DFT (r2SCAN) gives the (10-11) surface of Ti6Mo2Ge [R-3] a workfunction of 3.77 eV. r²SCAN+U gives Ba3Mg2O5 [Cmc21] (no spin) a mean atomic volume of 17.9 Å³ per atom. r²SCAN+U+rVV10 predicts that TiCoYI7 [C2/m, no. 12] has a maximum local moment m_max of 2.63 μ_B, a saturation magnetisation μ_0M_s of 0.00 T and an energy advantage of parallel spin alignment over the best alternative arrangement of -10 meV per magnetic atom. DFT (r2SCAN) predicts that SnNbSb [Fmmm, no. 69] has a modulus of rigidity of 74 GPa and an elastic modulus of 182 GPa. DD-r²SCANH with spin-orbit coupling predicts that Ag4O7N2 [P-4n2, no. 118] has a calculated band gap of 3.35 eV. DFT (r2SCAN) predicts that Ge2ON2 [Cmc21] has a net magnetic moment μ of 0.00 μ_B/atom. DFT (r2SCAN) predicts that B2 VRu [Pm-3m] (no spin) has a mean atomic volume of 13.3 Å³ per atom. In experiments on VRu (Pm-3m), the volume is 13.37 Å³/atom (diffraction). DFT (r2SCAN) gives TiSc2Na2KSe6 [P-1, no. 2] a density ρ of 4.12 g/cm³, an energy relative to competing phases of 13 meV atom⁻¹, a cohesion energy of 4.27 eV/atom and a DOS at the Fermi level of 0.10 per eV per atom.